First-principles data

According to rigid-ion Morse (force field), monoclinic ordered Ge$_{0.25}$Si$_{0.75}$O$_2$ in C2 (+1.5% (001) biaxial strain) has a volume of 15.1 Å³/atom.

At the DFT (PBE) level, trigonal ZrSi$_4$C$_3$Ge$_2$ in P3m1 shows a volume of 14.4 Å³/atom.

At the PET-OMAD-S (machine-learned potential) level, layered perovskite strontium pyroniobate in Cmc2$_1$ (-1% (100) biaxial strain) shows a volume of 13.5 Å³/atom. In the lab, unstrained Sr2Nb2O7 (Cmc21) shows a volume of 13.58 Å³/atom (diffraction).

According to r2SCAN meta-GGA, FeB-type titanium monosilicide in Pnma (+1% [001] uniaxial strain) has a volume of 14.8 Å³/atom.